Calculated properties

## HfAg₂In (Fm3̄m, cubic)
DFT-PBEsol results
density of states within about 0.2 eV of the Fermi energy: 0.351 states/eV per atom
avg. Fermi velocity vF: 7.052 10⁵ m/s
G_Hill: 29.61 GPa
Hill-averaged Young's modulus: 82.32 GPa
C11: 133.7 GPa
C12: 120.2 GPa

## HfWMoC₂ (R3m, rhombohedral), in the TiWMoC₂ lattice
r2SCAN+SOC results
density of states within about 0.2 eV of the Fermi energy: 0.595 states/eV per atom

## HfTaC₂ (P4/mmm, tetragonal), SL with (m, n) = (1, 1)
DFT (r2SCAN) results
density of states within about 0.4 eV of the Fermi energy: 0.246 states/eV per atom
G_Hill: 223.2 GPa
Hill-averaged Young's modulus: 533.7 GPa
direction-averaged Drude plasma frequency: 6.729 eV
Drude ħω_p (ab-plane component): 6.568 eV
ħω_p,c: 7.039 eV
lab value: HfTaC2 (alloy, Fm-3m): Young's modulus 549 GPa (95.7% dense)

## Ruddlesden-Popper Ba2SnO4 (I4/mmm), at 3 GPa
DFT-PBEsol results
volume change: -2.525 %

## wurtzite AlN (P63mc), +1.2% uniaxial strain along [1-100]
DFT-PBEsol results
theoretical bandgap: 3.99 eV
lab value: unstrained AlN (wurtzite, P63mc): band gap 6.2 eV (300 K, direct)

## ordered Ge₀.₅Si₀.₅C (R3m, rhombohedral), +2.4% (0001) biaxial strain
PBEsol on HSE06 bands+SOC results
300 K electron mobility averaged over x, y and z: 570.3 cm2/V·s
average electron mobility μe parallel to the strain plane at room temperature: 503.6 cm2/V·s

## antifluorite Na₂Se, (110) plane strained biaxially by +2%, remaining dimensions unchanged
GW (G0W0 from PBE) results
theoretical minimum direct band gap: 3.447 eV

## ordered ZnS₀.₅Se₀.₅ (P3m1, trigonal)
MACE-MPA-0 (machine-learned potential) results
volume per atom: 22.0 Å^3/atom

## CdCSe₃ (R3̄c, rhombohedral)
mBJ results
effective mass of electrons: 0.45 mₑ

## orthorhombic FeS₂, under uniaxial strain of +1.5% in the [001] direction
DFT-PBEsol results
d_max from Fe to its first coordination shell: 2.223 Å
average strain perpendicular to the loading direction: -0.339 %

## zincblende CuI
DFT-PBE results
bulk modulus K: 38 GPa
lab value: bulk modulus 36.6 GPa (powder, high-pressure neutron diffraction)

## NaTiSe₂ (R3̄m, rhombohedral)
DFT (LDA) results
density of states within about 0.2 eV of the Fermi energy: 0.687 states/eV per atom
avg. Fermi velocity vF: 2.833 10⁵ m/s
maximum local spin moment: 0.000 μB